When solute Ta atoms in MoSi2 (molybdenum disilicide) (I4/mmm) (chemical-potential range limited by precipitation of the pure elements or by vacancies forming spontaneously, without other compounds as competing phases) is calculated with optB86b-vdW on r2SCAN geometries (remark: not checked against measurements; may not be converged with the cell's size; this route is in doubt), the Q_int (equilibrium, Mo-rich, from the most stable site) is 8.21 eV and the Q_int (equilibrium, Si-rich, from the most stable site) is 9.59 eV.
When the band of the wag of BH2 bonded to two Ge (one mode per cell) at the reacting site after the step BH3(g) + H* → BH2* + H2(g) (at a surface Ge atom next to Ge) on H-terminated Si(001)-(2×1) (in-plane cell area of 2.4 nm²) is calculated with PBEsol (remark: not checked against measurements; the product may have lower forms), the integrated IR absorption intensity per cell, polarised along the surface normal is 2.8 km/mol.
When SiH4 on 1 ML H-capped Ge(110) (one H atop each top Ge) (molecular adsorption, coverage 0.74 nm⁻²) is calculated with ωB97M-V//r2SCAN+rVV10 (remark: not checked against measurements), the adsorption energy, negative when adsorption is favourable is -0.19 eV.
We ran HSE06 on r2SCAN geometries on an O atom (neighbours In at 2.01 Å (which has 6 O), In at 2.08 Å (5 O), In at 2.10 Å (5 O); 2.43 Å from the defect) at interstitial H (charge -1; as H on metal; nearest metals In at 1.8 Å, In at 1.9 Å, In at 3.2 Å, In at 3.3 Å and In at 3.4 Å) in amorphous form of In2O3 (remark: such values missed their lab check; a learned potential made the glass; usually not the lowest form at this charge; includes a lasting rearrangement of the glass) and found that its ¹⁷O quadrupolar coupling constant C_Q is 4.50 MHz and its quadrupolar asymmetry parameter ηQ is 0.19.
We ran r2SCAN + Landauer transport on B at the symmetric Σ3 (111)[1-10] tilt GB in body-centered cubic Mo (interstitial solute, N/A = 2.91 nm⁻²) (remark: this method missed its lab check on pure metals' clean boundaries) and found that its impurity-induced excess boundary resistance (resistance × area) is 0.008 fΩ m², its areal resistance is 0.793 fΩ m², its ⟨R⟩, average electron reflection probability is 49.0 % and its Landauer G/A is 0.6177 ×10¹⁵ S/m².
We ran PBEsol on polar orthorhombic (Pca21) ZrO2 with Co on 3.12% of the cation sites and compensating vacancies on 1.56% of the O sites (stress-free, one quasi-random Zr31CoO63 cell, lowest unconstrained path found for polarization reversal in 32 formula units) (remark: not checked against measurements) and found that its ferroelectric switching energy barrier is 28.6 meV per formula unit.
We ran RPBE on rescaled r2SCAN geometries on a freestanding 3.07 nm thick membrane with (111) surface orientation, made of Al3Sc (scandium trialuminide) (Pm-3m) (thickness: 13 atomic layers, top-side adsorbate: ordered H at 3.5 atoms/nm², temperature: 300 K, transport direction: [10-1]) (remark: not checked against measurements) and found that its ballistic conductance normalised to width is 14.6 G₀/nm, its specific ballistic conductance Gb/A is 0.366 ×10¹⁵ S/m², its ballistic conductance per area normalized to the bulk value is 0.651, its conductivity relative to bulk at the same constant relaxation time is 0.465 and its ballistic conductance normalized to the clean-film value in the same crystallographic direction is 0.971.
When the reaction Ge2H6(g) → GeH3* + GeH3* (dissociative adsorption) at the two atoms of one dimer (bare Si and bare Si) on Si(001)-(2×1):H with one Sb atom immediately below the reaction site, which is itself not part of the H coverage (A = 2.36 nm² per surface cell) is calculated with transition-state theory on r2SCAN+rVV10 (remark: this method missed its lab check on barriers), the log10 of the gas-surface reaction rate in s⁻¹ per free site at a reactant gas pressure of 1 Torr and 400 °C is 0.2, the log10 of the gas-surface reaction rate in s⁻¹ per free site at a reactant gas pressure of 1 Torr and 600 °C is 0.7, the log10 of the gas-surface reaction rate in s⁻¹ per free site at a reactant gas pressure of 1 Torr and 800 °C is 1.1, the log10 of the gas-surface reaction rate in s⁻¹ per free site at a reactant gas pressure of 1 Torr and 1000 °C is 1.3, the log10 of the surface reaction rate constant in s⁻¹, starting from the adsorbed state, at 400 °C is 8.3 and the log10 of the surface reaction rate constant in s⁻¹, starting from the adsorbed state, at 600 °C is 9.3.
We ran ωB97X-D3(BJ) on gaseous RuHCl⁻ (quartet, anion of: chlorohydridoruthenium) and found that its zero-point energy is 0.148 eV.
When the reaction TiCl4(PH3)(g) + e⁻ → TiCl4(g) + PH3⁺(g) + 2e⁻ is calculated with B2GP-PLYP-D3(BJ)//ωB97X-D3(BJ) (remark: not checked against measurements), the thermodynamic threshold energy at 0 K is 9.93 eV.
We ran HSE06-D3(BJ)//r2SCAN+rVV10 on the reaction H* + H* → H2(g) (recombinative desorption) at an adatom and the nearest rest atom (Ge-H and Ge-H) on otherwise clean Si(111)-2×2 with adatoms (A = 1.54 nm² per surface cell) (remark: not checked against measurements) and found that its ΔE_rxn (separated products) is 0.96 eV and its pre-desorption reaction energy (to adsorbed products) is 1.16 eV.
We ran B2GP-PLYP-D3(BJ)//ωB97X-D3(BJ) on dissociative electron attachment to gas-phase SeF2 yielding SeF⁻ + F (remark: not checked against measurements) and found that its thermodynamic threshold energy at 0 K is 1.29 eV.
We ran r2SCAN on HSE06 geometries on a P dopant on an O site (PO) in α-aluminum oxide (charge 0, spin 1/2, about C2 symmetry, nucleus: Al with 5 O at 1.79 to 2.14 Å and 1 P at 2.24 Å, 2.24 Å from the atom with the most spin, mean of 2 alike) and found that its ²⁷Al quadrupolar coupling constant is -11.8 MHz and its Voronoi atomic spin population ρ is 0.040 electrons.
When the gas-phase EI fragmentation pathway Bi(OH)3 + e⁻ → [Bi(OH)2]⁺ + OH + 2e⁻ is calculated with B2GP-PLYP-D3(BJ)//ωB97X-D3(BJ) (remark: not checked against measurements), the thermodynamic threshold energy at 0 K is 10.82 eV.
As measured, ZnNiLa (P-62m) has a = 7.285, c = 3.938 Å (single crystal, single-crystal diffraction). When ZnNiLa (P-62m) is calculated with r2SCAN, the lattice parameter along the a axis is 7.245 Å and the c lattice constant is 3.908 Å.
We ran RPBE//rev-vdW-DF2 on Al3Pd5 (Pbam) (remark: not checked against measurements; counts from a falsely ferromagnetic state of an element) and found that its formation free energy at 200 °C including harmonic vibrational contributions is -0.824 eV per atom, its formation free energy at 300 °C including harmonic vibrational contributions is -0.824 eV per atom and its formation free energy at 400 °C including harmonic vibrational contributions is -0.824 eV per atom.
When fcc-Ir(111) with post-deposition-annealed N, 7.8 atoms/nm² placed at random (averaged over 2 independent structures, in-plane cell area 102 Å²) is calculated with LAK + Boltzmann transport (remark: the same calculation in r2SCAN missed its lab check), the degree of diffuse electron scattering, 1 - p (0 when purely specular) is 0.842 and the surface-scattering contribution to the resistivity–thickness product per surface, thick-film limit is 4.98 μΩ cm nm.
When the aqueous cleavage of the B-O bond of [B(OH)2F-OSiH3]⁻ (a cluster model of borosilicate glass) by H3PO4 (3 additional explicit water molecules, 1 M etchant, dissociative pathway) is calculated with LC-ωPBE-D3(BJ)/SMD//B3LYP-D4 (remark: this method missed its lab check), the Gibbs free energy barrier at 25 °C (largest rise from the reactants or any preceding minimum) is 39.4 kJ/mol and the log10 of the pseudo-first-order Eyring rate constant per bond in s⁻¹ at 25 °C and 1 mol/L etchant is 5.9.
We ran r2SCAN+rVV10//rev-vdW-DF2 on CH3NH(ads) → CH3N(ads) + H(ads) on the Ru(0001) surface (remark: the same calculation in rev-vdW-DF2 missed its lab check) and found that its barrier height from the adsorbed reactant to the transition state is 0.64 eV.
We ran ωB97M-V/SMD//B3LYP-D4 on the third transition state in the aqueous oxidation of the Ge-Si bond of Ge(OSiH3)3-SiH3 (a cluster model of SiGe under its native oxide) by H2O2 (3 further explicit waters, etchant at 1 mol/L, multistep oxidation; at this point: Ge-O forms, O-O breaks and H transfer) and found that its Wiberg bond index (WBI) for the Ge-Si bond to the departing group is 0.18, its IAO atomic charge at the Ge centre is 1.00 e, its leaving-silicon IAO charge is 0.92 e and its WBI(Ge–O, forming) is 0.23.
When the band of the bend of OH bonded to Si (mixed with the umbrella of CH3 bonded to Si; the highest in wavenumber of 3 such; one mode per cell) at the reacting site after the step O-H* + SiMe2(NMe2)2 → O-SiMe2(NMe2)* + HNMe2 on α-cristobalite SiO2(101) slab bearing 4.9 single silanols (≡Si-OH) per square nanometer of surface (in-plane cell area of 1.6 nm²) is calculated with r2SCAN+rVV10 (remark: the product may have lower forms), the contribution of the assigned motion to the band is 49 %.
We ran HSE06 ΔSCF on r2SCAN geometries on a Zr dopant on a Ga site (ZrGa) in monoclinic gallium(III) oxide (charge +1, on the Ga site with 6 O at 1.94 to 2.07 Å, atom: O with 2 Ga at 1.86 to 1.98 Å and 1 Zr at 2.02 Å, 2.0 Å from the defect) (remark: such values missed their lab check) and found that its O 1s core-level shift relative to the same site in the perfect crystal is 0.65 eV and its O 1s core-level shift with respect to the site-averaged pristine bulk value is 0.42 eV.
When Al on Si's site next to interstitial C in 4H-SiC (P63mc) (4H polytype, charge 0, Cs symmetry, local vibrational mode: the 2nd highest of 2, in a phonon gap) is calculated with HSE06 at r2SCAN's lattice (remark: its lab check passed, but had no case like this), the wave number within the harmonic approximation is 724 1/cm.
When the reaction [CH3S]* + HfCl4 → Cl* + [CH3S]HfCl3 at a full inhibitor layer of methanethiol (bound by MeSH → CH3S* + ½ H2; 6.1 per nm²) on Cu (111), bare (A = 1.48 nm² per cell) is calculated with optB88-vdW//r2SCAN+rVV10 (remark: not checked against measurements; the separated products may be too high), the reaction energy from the separated reactants to the separated products is 0.80 eV.
We ran PBEsol ΔSCF on r2SCAN+rVV10 geometries on a Hf atom (bonded to 4 N, and to 2 O of the surface) of intact adsorbed Hf(NMe2)4 on bare m-HfO2(-111) surface (at a coverage of 0.76/nm²) (remark: not checked against measurements; less sure for a transition metal in a compound) and found that its Hf 4f7/2 BE shift vs. Hf coordinated by 4 N in a free TDMAH molecule is 0.37 eV.
When the gas-phase reaction SiF3(dmae) → SiF3 + dmae (dmae: 2-dimethylaminoethoxo) is calculated with a collision-limit estimate on r2SCAN-D4//PBE0-D3(BJ) (remark: not checked against measurements), the log10(k∞,max/s⁻¹) at 200 °C is -33.1, the log10(k∞,max/s⁻¹) at 300 °C is -23.7 and the log10(k∞,max/s⁻¹) at 400 °C is -17.1.
We ran transition-state theory on optB88-vdW//r2SCAN+rVV10 on Mo(CO)6 adsorbed on a full inhibitor layer of aniline (bound by aniline → C6H6N* + ½ H2; 2.0 per nm²) on W (110), bare (10 Pa gas pressure, 1.48 nm² cell) (remark: not checked against measurements; with estimated vibrations) and found that its log10 θeq of the intact molecule at 250 °C, neglecting reactions is -8.7.
When an O atom (bonded to 1 In, 1 Ga and 1 Zn; 2.32 Å from the defect) at an O vacancy (charge +2; the missing O was bonded to 2 Ga and 1 Zn; nearest metals Ga at 1.8 Å, Zn at 2.0 Å, Ga at 2.7 Å, Zn at 3.0 Å and Zn at 3.5 Å) in a-InGaZnO (In:Ga:Zn = 1:3:6) is calculated with HSE06 on r2SCAN geometries (remark: such values missed their lab check; a learned potential made the glass; includes a lasting rearrangement of the glass), the ¹⁷O quadrupolar coupling constant C_Q is 5.11 MHz.
We ran r2SCAN+rVV10//rev-vdW-DF2 on the reaction CH3C(CH2)OH* → CH3C(CH)OH* + H* on Al/Co-terminated CoAl(110) (remark: the same calculation in rev-vdW-DF2 missed its lab check; the slab's lower magnetic state isn't used) and found that its barrier height from the adsorbed reactant to the transition state is 0.23 eV and its TS energy vs. gas-phase reactant is -1.65 eV.
When the ligand transfer F* + SiCl2(CH3)2 → Cl* + SiFCl(CH3)2, which hands Cl to a top Al atom (originally bonded to 4 F and 2 O) on AlOF in amorphous form (surface area of 1.39 nm² per cell) is calculated with ωB97M-V//r2SCAN+rVV10 (remark: r2SCAN+rVV10 missed its lab check on barriers; a higher saddle may lie on the way; one site of one small amorphous model; the barrier may be largely the molecule's release from another site; the starting site has a lower form), the intrinsic activation energy (relative to the adsorbed reactant) is 1.19 eV, the transition-state energy relative to the separated reactants is 0.37 eV, the reverse activation barrier relative to the adsorbed products is 1.68 eV and the overall energy barrier, desorption included (largest energy rise from any state to any later state) is 1.19 eV.
We ran LAK on r2SCAN geometries on a Ga atom (neighbours O at 1.84, 1.91 and 1.96 Å; nearest metal Zn at 2.84 Å; 1.71 Å from the defect) with the most spin in its sphere at an O vacancy (charge +1; the missing O was bonded to 1 In and 2 Ga; nearest metals Ga at 1.7 Å, In at 2.7 Å, Ga at 2.9 Å, Ga at 3.0 Å and Zn at 3.1 Å) in a-InGaZnO (In:Ga:Zn = 1:2:1) (remark: a learned potential made the glass; this form is never the stable one in HSE06) and found that its s-channel spin population in the atom's projector augmented-wave sphere is 0.186 electrons, its p component of the local spin magnetization in the PAW sphere is 0.129 electrons and its d spin density integrated over the atom's PAW sphere is -0.004 electrons.
We ran RPBE//rev-vdW-DF2 on C2H4(ads) on CH3C-precovered Rh(111) with a CH3C areal density of 6.0 × 10^14 cm⁻² (in-plane cell area 1.01 nm²) (remark: the same calculation in rev-vdW-DF2 missed its lab check on clean surfaces) and found that its surface binding energy of the adsorbate, Eb (negative if bound) is 0.21 eV and its adsorption energy penalty vs. the clean surface (positive = weaker binding) is 0.72 eV.